{"compound": "O4 V2 Zn1", "space_group": "I41/amd", "system": "+3% biaxial strain in the (001) plane, other dimensions held", "method": "SOGGA", "net magnetization [μB/atom]": 0.00}
{"compound": "Ir1 Pd3", "space_group": "Pm-3m", "method": "SOGGA", "polycrystalline P-wave velocity [km/s]": 5.155, "polycrystalline transverse sound velocity [km/s]": 2.624, "θ_D from the mean sound velocity [K]": 361.8}
{"compound": "Fe1 Hf3", "space_group": "Cmcm", "system": "+3% biaxial strain in the (001) plane", "method": "GGA-PBEsol", "mean atomic volume [A^3/atom]": 19.1}
{"compound": "Cu9 Ge1 In2", "space_group": "P4/mmm", "system": "+2% biaxial strain in the (110) plane, other dimensions held", "method": "r²SCAN", "mean nearest-neighbour distance [Å]": 2.634, "shortest center-to-vertex distance in the In coordination polyhedron [Å]": 2.667, "longest In bond length in the first coordination shell [Å]": 2.760}
{"compound": "Cs1 Gd1 S1 Se1", "space_group": "P2/m", "method": "GGA-PBEsol", "K_0 [GPa]": 40}
{"compound": "hexagonal Mn3Sn", "system": "at 2 GPa", "expt.": "Mn3Sn (P63/mmc) at ambient pressure: volume 15.77 Å³/atom (diffraction)", "method": "GGA-PBEsol", "mean atomic volume [A^3/atom]": 13.1}
{"compound": "Co1 Ge1 Mn2", "space_group": "P4/mmm", "system": "-3% biaxial strain in the (001) plane", "method": "HSE12", "remark": "doubtful: it relaxed to a cell whose proportions differ from the given one's by over 8%", "mean atomic volume [A^3/atom]": 14.7}
{"compound": "Ca6 S1 Se4 Te1", "space_group": "C2/m", "method": "GGA-PBEsol", "E_f [eV per atom]": -1.98}